[GLLB-SC] Sr2TiSnO6 (space group P4/mmm, no. 123), 8 GPa: computed Eg = 4.20 eV
[PET-OMat-S (machine-learned potential)] NbWSi4 (space group C2/m): bulk modulus = 190 GPa
[rigid-ion Morse (force field)] MgSiO3 (space group C2/m, no. 12), uniaxially strained by +2.25% along [010]: frequency of the lowest Γ-point optical mode (negative values denote imaginary frequencies) = 157.1 1/cm
[HSE06] HfSn2SiO8 (space group C2/m): computed direct band gap = 4.268 eV
[MEAM (force field)] Fe3Co2Ni7 (space group P-4m2, no. 115), -2.4% isotropic strain within the (001) plane: volume = 11.0 Å3/atom
[PBEsol] ordered W0.5Mo0.5Se2, nanosheet (remark: without LO-TO splitting): highest optical phonon frequency at Γ = 344 1/cm
[r2SCAN] Na2LiAlF6 (space group Fm-3m, no. 225): volume = 10.7 Å3/atom [lab value: Na2LiAlF6 (P21/c): volume = 10.65 Å³/atom (diffraction)]
[PBEsol] Zr3GeO8 (space group C2/m, no. 12), lattice fixed to that of Sn3GeO8: electron effective mass m* = 0.65 m_0
[PBEsol] 2H-AlN: computed direct band gap = 4.081 eV [lab value: band gap = 6.02 eV]
[TPSS] CoAg2Cu (space group R3m, no. 160), uniaxially strained by -3% along [0001]: net magnetization = 0.43 μB per atom
[PBE+U] AgFeSiO4 (space group Pnma, no. 62): net magnetization = 0.00 μB per atom
[HSE06] SnO2 (space group P3221, no. 154): computed Eg = 3.43 eV [lab value: SnO2 (tetragonal, P42/mnm): band gap = 3.6 eV]
[PBEsol] PbZnSSe (space group P3m1, no. 156): formation energy = -0.46 eV/atom
[PBE] Mg10InPb (space group P-62m, no. 189): formation energy = -0.03 eV/atom
[PBEsol] rock-salt YAs (space group Fm-3m, no. 225): ν (Hill average) = 0.233, longitudinal sound speed in the polycrystalline material = 5.197 km/s, polycrystalline shear wave velocity = 3.068 km/s, Debye temperature from elastic constants = 351.9 K
[GW (G0W0@PBE)] GaAlN2 (space group P3m1), +1% uniaxial strain along [0001]: computed direct band gap = 4.047 eV